Calculated properties

When the (11-20) facet of trigonal ordered Cd0.5Zn0.5Te (P3m1, no. 156) (4.5 Å film) is calculated with DFT (PBE), the electron affinity is 3.23 eV.
We ran PBE0@PBE on the (10-10) surface of wurtzite BeO (P63mc) (7.0 Å film) and found that its calculated smallest direct gap is 7.986 eV. In the lab, bulk BeO (wurtzite, P63mc) shows a band gap of 10.63 eV (77 K, direct).
When a neutral V_O center (4-fold site) in monoclinic hafnium oxide (P2_1/c, no. 14) (24-atom cell, Hf-rich) is calculated with AM05 (remark: doubtful: it includes the strain energy of another functional's geometry), the formation energy is 1.09 eV.
When a neutral Se_Cd center (next to 1 Se and 3 Te) in trigonal ordered CdSe0.5Te0.5 (P3m1, no. 156) (36-atom cell, from the pure elements) is calculated with PBE+D3(BJ) (remark: doubtful: it includes the strain energy of another functional's geometry), the formation energy is 1.97 eV.
We ran r2SCAN meta-GGA on a neutral I vacancy in Sr2H3I (P-3m1) (24-atom cell) and found that its mean outward shift of the defect site's first shell of neighbours is -0.009 Å and its largest shift of a host atom is 0.019 Å.
We ran DFT (PBEsol) on the (001) facet of FeSi-type PdAl (7.4 Å film) and found that its work function is 4.51 eV.
When the (001) facet of rock-salt tin selenide (Fm-3m, no. 225) (9.0 Å film) is calculated with BLYP, the ionization energy is 3.91 eV. Experiment gives SnSe (orthorhombic (GeS-type, Pnma)) an ionisation energy of 4.92 eV ((100) face, XPS secondary cut-off).
We ran r2SCAN meta-GGA on a Bi_Se center (site 2 of 4) in triclinic AgFeGa4Se8 (P1, no. 1) (1 in 16) (remark: doubtful: it includes the strain energy of another functional's geometry) and found that its substitution energy is 1.30 eV.
We ran PET-MAD-S 1.6 (machine-learned potential) on the (110) facet of tetragonal tin monophosphide (13.5 Å film) and found that its surface energy is 0.51 J/m2.
We ran DFT (PBEsol) on orthorhombic ordered TaGe0.5Si1.5 (Amm2, no. 38) and found that its formation energy is -0.43 eV/atom.
When a Br_Te center (3-fold site) in a sheet of antimony telluride (1 in 21) is calculated with DFT (PBE), the calculated widest gap near the Fermi level is 0.589 eV and the calculated gap between filled and empty levels is 0.000 eV.
We ran SevenNet-0 (machine-learned potential) on alpha-Ga2O3 (R-3c) and found that its highest zone-centre vibration of the computed cell is 650.5 cm⁻¹.
We ran DFT (PBE) on a Ge_Si center (next to 2 Co, 2 Ni and 6 Si) in orthorhombic CoNi3Si8 (Cmmm, no. 65) (12.5% Ge) and found that its density of states within about 0.4 eV of the Fermi level is 0.222 states/eV per atom.
When a sheet of HfZrSe4 (P21/m) (2 layers) is calculated with PBE+D3(BJ), the calculated smallest direct gap is 0.310 eV.
When a neutral Te interstitial in Cd2Sb2Te5 (P-3m1) (36-atom cell) is calculated with PBE+D3(BJ), the largest shift of a host atom is 1.108 Å.
When the (11-20) facet of hexagonal ordered Rb3P0.5As0.5 (P-6m2, no. 187) (6.1 Å film) is calculated with DFT (PBE), the ionization energy is 1.98 eV.
We ran DFT (PBEsol) on cubic ZrNb3N4 (Pm-3m, no. 221) (remark: doubtful: it includes the strain energy of another functional's geometry) and found that its formation energy is -1.39 eV/atom.
When monoclinic ordered Sb2Se1.25S1.75 (Pm, no. 6) is calculated with PBE+D3(BJ), the mean distance from Se to its nearest neighbour is 2.709 Å and the mean distance from S to its nearest neighbour is 2.535 Å.
When the (11-20) facet of trigonal HfTaNb2N4 (P3m1, no. 156) (7.5 Å film) is calculated with DFT (PBE), the mean distance to the nearest neighbour is 2.108 Å, the distance between the film's outermost nuclei is 6.134 Å and the shortest distance between two atoms is 1.985 Å.
We ran SCAN on orthorhombic ordered Ta1.5Nb0.5O5 (Amm2, no. 38) and found that its calculated band gap is 3.05 eV.
When Tl3TaSe4 (I-43m) is calculated with DFT (PBE) (remark: doubtful), the hole mass (harmonic mean over directions) is 1.043 m_e.
We ran r2SCAN meta-GGA on the (110) facet of cubic BYNO (Fm-3m, no. 225) (12.0 Å film) and found that its calculated band gap is 2.95 eV. Measurements on bulk Ba2YNbO6 (Fm-3m) find a band gap of 3.8 eV (powder, diffuse reflectance).
When a (0001)-oriented film of ScCd3 (about 10 Å thick, with Ag for the outermost Cd) is calculated with DFT (PBEsol), the mean distance to the nearest neighbour is 2.863 Å, the height between the outermost atoms is 7.033 Å and the distance from a replaced site to the nearest atom of the rest of the film is 2.809 Å.
We ran r2SCAN meta-GGA on a N_O center in rhombohedral InAlO3 (R-3, no. 148) (1 in 24) and found that its net spin moment of the cell is 0.999 μB and its largest spin moment on one atom is 0.554 μB.
We ran DFT (PBEsol) on the (11-20) facet of rhombohedral K4ZnP2 (R-3m, no. 166) (11.2 Å film) and found that its calculated band gap is 0.64 eV.
We ran PW91 on a neutral Hf vacancy (site 3 of 3) in Hf5CN4 (R-3m) (30-atom cell, from the pure elements) (remark: doubtful: it includes the strain energy of another functional's geometry) and found that its formation energy is 1.74 eV.
We ran DFT-LDA on a Sn_Ga center in tetragonal Ag2InGaTe4 (I-4, no. 82) (1 in 4) (remark: doubtful) and found that its net spin moment of the cell is 0.461 μB and its largest spin moment on one atom is 0.068 μB.
We ran DFT (PBE) on the (11-20) facet of trigonal MgCd3Se2Te2 (P3m1, no. 156) (11.3 Å film) and found that its mean distance to the nearest neighbour is 2.682 Å, its distance between the film's outermost nuclei is 9.852 Å and its shortest distance between two atoms is 2.508 Å.
When InGaAl2Sb4 (I-42m) is calculated with DFT (PBE), the calculated band gap is 0.38 eV.
We ran TPSS on the (001) facet of rutile titanium dioxide (P4_2/mnm, no. 136) (7.4 Å film) and found that its ionization energy is 5.65 eV. Measurements on the (001) surface of TiO2 (P42/mnm) find an ionisation energy of 7.36 eV (single crystal, (001) face, photoelectron spectroscopy).
When a Sr_K center in tetragonal ordered Rb0.5K0.5Cl (P4/mmm, no. 123) (1 in 8) is calculated with B3LYP, the calculated widest gap near the Fermi level is 5.968 eV, the calculated gap between filled and empty levels is 0.000 eV, the net spin moment of the cell is 1 μB and the largest spin moment on one atom is 0.014 μB.
We ran DFT (PBE) on a neutral V_O center (4-fold site) in monoclinic SrAg4CdO4 (C2, no. 5) (30-atom cell) and found that its calculated widest gap near the Fermi level is 0.659 eV and its calculated gap between filled and empty levels is 0.659 eV.